Calculated properties

Formula; Space group; System; Functional; Remark; Result; experimental value
InAlP2; R3m; -2% biaxial strain in the (0001) plane; vdW-DF-cx; -; m_h* (harmonic average over directions) 0.299 m_0; -
Cu; Fm-3m; -; revPBE; -; "C44 73.40 GPa; ν_VRH 0.333; longitudinal acoustic velocity (polycrystalline average) 4.711 km/s; polycrystalline transverse sound velocity 2.355 km/s; Debye temperature from elastic constants 340.7 K"; C44 = 75 GPa (single crystal, 300 K), Poisson's ratio = 0.35 (fcc, 293 K), longitudinal speed of sound = 4.76 km/s (polycrystal, 295 K), transverse speed of sound = 2.26 km/s (293 K, isotropic solid), Debye temperature = 343 K (low-temperature value)
TaNb5As2P4; #44; (001) biaxial strain, ε_∥ = +1%, ε_⊥ = 0; PBEsol; -; "strain energy E_s 4.535 meV per atom; average in-plane stress (tensile positive) 4.752 GPa"; -
HfSe2; -; 2D slab, in the unit cell of HfS2; r2SCAN; -; "average nearest-neighbor distance 2.649 Å; thickness between the outermost atoms 3.209 Å; mean Se-site bond distance (CN = 3) 2.649 Å"; -
In5Ga3Te8; C2; +0.8% biaxial strain in the (100) plane; PBEsol; -; "lattice constant a 11.53 Å; lattice constant b 7.016 Å; lattice parameter c 11.76 Å; mass per unit volume 6.303 g cm⁻³; average nearest-neighbor distance 2.810 Å; shortest In–neighbor distance in the first coordination shell 2.811 Å"; -
NbTaMo2; #123; -; PBE; -; "density of states within about 0.2 eV of the Fermi energy 0.575 states/eV per atom; average band velocity magnitude at E_F 7.498 10⁵ m/s"; -
Cr4Bi2O9F2; #12; -; PBE+U; -; largest atomic spin magnetic moment 2.750 μB; -
KAlTe2; #140; (001) in-plane biaxial strain of +2%; PBE0; -; computed energy gap 3.1 eV; -
demicheleite-(Br) (BiSBr); #62; under uniaxial strain of +3.6% in the [010] direction, other dimensions fixed; PBE+D3(BJ); -; "strain energy E_s 6.372 meV per atom; σ_uniaxial (tensile > 0) 2.096 GPa"; -
Sr2CoMoO6; #225; at 2 GPa; PBEsol; doubtful; V/N 12 Å^3/atom; -
SrTiO3; #99; at 6 GPa; PBE; -; computed energy gap 2.0 eV; SrTiO3 (perovskite) at ambient pressure: band gap = 3.2 eV (indirect, approximate)
Al2SeS; -; 2D slab; PET-MAD-S 1.6 (machine-learned potential); without LO-TO splitting; highest optical phonon frequency at Γ 456 1/cm; -
Pb2ZrSnO6; #42; -; r2SCAN; -; V/N 14 Å^3/atom; -
CuGaO2; #156; (0001) in-plane biaxial strain of +0.5%; LDA; -; net spin moment 0.0 μ_B/atom; -
B4NPAs2; P-42m; -; PET-OMat-S (machine-learned potential); -; C44 158.0 GPa; -
SnI2; -; sheet, on the lattice of PbI2; PBE; -; valence band maximum below the vacuum level 5.9 eV; -
Sc5Al3N8; #166; -; r2SCAN; -; "lattice constant a 3.079 Å; lattice parameter c 59.97 Å; mass per unit volume 4.228 g cm⁻³; average nearest-neighbor distance 2.153 Å; shortest N–neighbor distance in the first coordination shell 2.103 Å; distance from N to its farthest first-shell neighbor 2.217 Å"; -
SnPO3; P21/c; -; PBE; -; formation energy from the elements -1.8 eV/atom; -
TiAs; #225; (001) in-plane biaxial strain of -1.5%; PBE; -; "density of states within about 0.2 eV of the Fermi energy 0.770 states/eV per atom; average band velocity magnitude at E_F 4.382 10⁵ m/s; strain energy E_s 7.665 meV per atom; average in-plane stress (tensile positive) -4.946 GPa"; -
HGaO2; #62; in the unit cell of HScO2; r2SCAN; -; computed energy gap 2.5 eV; HGaO2 (α, orthorhombic, Pnma): optical gap = 5.27 eV (direct allowed, sol-gel film on quartz annealed at 300 C, UV-VIS absorption)
BaHfC2; #160; -; PBEsol; -; "mass per unit volume 6.673 g cm⁻³; average nearest-neighbor distance 2.209 Å; lattice constant a 3.890 Å; lattice parameter c 19.36 Å; average first-shell bond length around the C site 2.197 Å"; -
YPt2PbP; #129; -; LDA; doubtful: it includes the strain energy of another functional's geometry; formation energy from the elements -0.6 eV/atom; -
RuCo; #221; -; r2SCAN; -; "density of states within about 0.2 eV of the Fermi energy 1.261 states/eV per atom; average band velocity magnitude at E_F 4.123 10⁵ m/s; spin polarisation in the vicinity of the Fermi level 14.31 %; largest atomic spin magnetic moment 2.130 μB"; -
NbWV2Si4; #25; -; PBE; -; density of states within about 0.2 eV of the Fermi energy 0.567 states/eV per atom; -
GeSi3O8; C2/m; on the lattice of SnSi3O8; HSE06@PBE; -; computed energy gap 4.3 eV; -
CrMoN2; P63/mmc; +1.2% biaxial strain in the (0001) plane; PBEsol; -; "lattice constant a 2.772 Å; lattice parameter c 10.79 Å; mass per unit volume 8.142 g cm⁻³; average nearest-neighbor distance 2.060 Å; shortest N–neighbor distance in the first coordination shell 2.025 Å; distance from N to its farthest first-shell neighbor 2.164 Å"; -
Ga2AlInAsBi3; #8; under uniaxial strain of -1% in the [010] direction; PBEsol; -; "lattice constant a 14.78 Å; lattice constant b 4.362 Å; lattice parameter c 7.710 Å; mass per unit volume 6.662 g cm⁻³; average nearest-neighbor distance 2.627 Å; shortest Al–neighbor distance in the first coordination shell 2.557 Å"; -
MoSiO4; #65; -; r2SCAN; -; largest atomic spin magnetic moment 1.144 μB; -
TiTaNb2Ru4; #38; at 2 GPa; r2SCAN; -; density of states within about 0.2 eV of the Fermi energy 0.881 states/eV per atom; -
TlNa2; #191; -; PBEsol; -; V/N 28 Å^3/atom; TlNa2 (C2221): volume = 30.14 Å³/atom (diffraction)
Ta3NbV2N6; #150; (0001) in-plane biaxial strain of -1.6%; PBEsol; -; "lattice constant a 5.020 Å; lattice parameter c 5.660 Å; mass per unit volume 11.05 g cm⁻³; average nearest-neighbor distance 2.029 Å; shortest V–neighbor distance in the first coordination shell 2.083 Å; distance from V to its farthest first-shell neighbor 2.093 Å"; -
ScTaO4; #36; -; SevenNet-0 (machine-learned potential); -; V/N 13 Å^3/atom; -